pyrite-type OsSe2, (100) face; PET-MAD, on structures that it relaxed and DFT didn't (remark: on (100), next to Os); energy barrier for dissociating gaseous CH4 on the surface from a machine learning force field (MLFF), with structures optimised by the same model: 0.20 eV; activation energy for CH4* dissociation (ML potential energies and geometries): 0.55 eV; E_TS for CH4 dissociation (relaxed and evaluated with an ML potential): 0.20 eV; MLIP energy of adjacent coadsorbed CH4 fragments (MLIP-relaxed structures): 0.13 eV
Al4GeO8 in C2/m, interstitial N; r2SCAN, against HSE06's band edges; defect donor level below the conduction band edge: 3.81 eV; E_A − E_V: 3.02 eV; energy separation between the deepest defect level and the nearest band edge: 2.93 eV
Cr3NNb3 in Fd-3m, no. 227; r2SCAN+rVV10; V/N: 13.3 Å^3/atom
Al18Mn8Ni9W in C2/m, no. 12, (010) face; r2SCAN; surface formation energy: 1.76 J/m²
As5La6Se in C2/m, no. 12; PBEsol; V/N: 28.3 Å^3/atom
BiCaLaO6Sr in Pc, no. 7, (001) face; r2SCAN (remark: may be polar); surface formation energy: 1.25 J/m²
K2Mo9Se9 in P63/m; r2SCAN; total magnetic moment per atom: 0.00 Bohr magnetons per atom
Rh5Ir3 in P4/mmm; r2SCAN; V/N: 13.9 Å^3/atom
AgLa4Ru in F-43m, no. 216; r2SCAN; D_calc: 7.28 g/cm^3; decomposition energy (negative if stable): 19 meV/atom; cohesive energy E_c: 4.41 eV/atom; DOS at the Fermi level: 0.92 per eV per atom
Ca3Sn3Zn2 in Cmcm, no. 63, (131) face; r2SCAN; surface formation energy: 0.66 J/m²
Co3GeNb2 in P63/mmc, no. 194; r2SCAN; bulk modulus B: 197 GPa
Ti8O13 in P-1; r2SCAN; shear modulus of elasticity: 76 GPa; elastic modulus: 203 GPa
AgCl2 in C2/m, no. 12; r2SCAN+rVV10; total magnetic moment per atom: 0.00 Bohr magnetons per atom
Ba2HSb in R-3m, no. 166; r2SCAN+rVV10; electron effective mass m*: 0.56 m₀
Cu2S2SiTe2Zn in C2, no. 5, face: (3 0 -1); a search for surface states (r2SCAN); computed total extent of surface states into the band gap: 0.69 eV; computed in-gap extent of occupied surface states above the bulk VBM: 0.01 eV; computed extension of empty surface states into the gap from the conduction band edge: 0.68 eV
As4BaCsFe4 in P4/mmm, no. 123, (001) face; r2SCAN; surface formation energy: 0.28 J/m²
AlN2Zr3 in P63/mmc, no. 194; r2SCAN+rVV10; total magnetic moment per atom: 0.00 Bohr magnetons per atom
DyNiSi in Pnma, no. 62; r2SCAN; shear modulus of elasticity: 66 GPa; elastic modulus: 167 GPa
CuTe3Y4 in Cmmm, no. 65; r2SCAN+rVV10; D_calc: 5.97 g/cm^3; decomposition energy (negative if stable): 49 meV/atom; cohesive energy E_c: 4.83 eV/atom; DOS at the Fermi level: 0.71 per eV per atom
InS6Sc3 in I41/amd, no. 141; r2SCAN+rVV10; heat of formation: -1.84 eV/atom
Ge2Te2S in Fdd2; HSE06; computed smallest valence-to-conduction band separation at the same k-point: 2.27 eV
CdTe, (110) face, against: water; band alignment in G0W0 (on r2SCAN's bands); G0W0 ionization potential: 6.30 eV; depth of the G0W0 quasiparticle conduction band edge below the vacuum level: 4.57 eV; G₀W₀ band-edge margin for HER at pH 7: -0.54 eV; E(O2/H2O) − E_VBM (G0W0, pH 7): 1.05 eV; limiting overpotential available for splitting neutral water at the most stable facet from one-shot GW: -0.54 eV; vs experiment: ionisation energy 5.8 eV ((110) face); CdTe (zinc blende, F-43m): electron affinity 4.28 eV (300 K)
Ga2SiTe in I-42d, no. 122; r2SCAN+rVV10; shear modulus of elasticity: 36 GPa; elastic modulus: 89 GPa
O32Si7SnSr16 in P1, no. 1, (001) face; r2SCAN; surface formation energy: 0.92 J/m²
NiGeSb in P21/c, (100) surface, no spin; r2SCAN+rVV10; surface formation energy: 1.04 J/m²
Cd4TeSe3 in Pmm2; r2SCAN+rVV10; lightest principal electron mass: 0.10 m₀; effective electron mass m_n* in the direction of largest mass: 0.10 m₀; CB to CB+1 separation ΔE at the CBM k-point: 2.14 eV; minimum interband spacing to the next-higher band over near-edge electron states: 2.05 eV; energy separation between the CBM and the opposite-spin conduction band edge: 0.00 eV; lowest hole effective mass in any crystal direction: 0.20 m₀
ErPPd in Pnma, no. 62, (210) face; the study of adsorption in BEEF-vdW (on RPBE's structures); BEEF-vdW error estimate for E_ads(O): 0.22 eV; BEEF-vdW ensemble standard deviation of the OOH adsorption energy: 0.35 eV; BEEF-vdW ensemble uncertainty in the adsorption energy difference between O and OOH: 0.24 eV
Ba4Ta2O9 in P321, (10-11) surface; r2SCAN; surface formation energy: 0.74 J/m²
La4ReSi5O18 in P1; r2SCAN; heat of formation: -3.10 eV/atom
Ir3Lu2Si in R-3m, no. 166; r2SCAN, from the Fermi surface; average Drude plasma frequency: 4.29 eV
BaCoO4Si in P63, no. 173; HSEsol; computed smallest valence-to-conduction band separation at the same k-point: 4.27 eV; D_calc: 4.71 g/cm^3; decomposition energy (negative if stable): 15 meV/atom
Ni3Rh3Ti2 in Pmmm, no. 47, (112) face; r2SCAN (remark: on (112), with the saddle 0.50 eV below the gas); activation barrier E_a for dissociative adsorption of H2O(g) calculated with the r2SCAN functional: 0.00 eV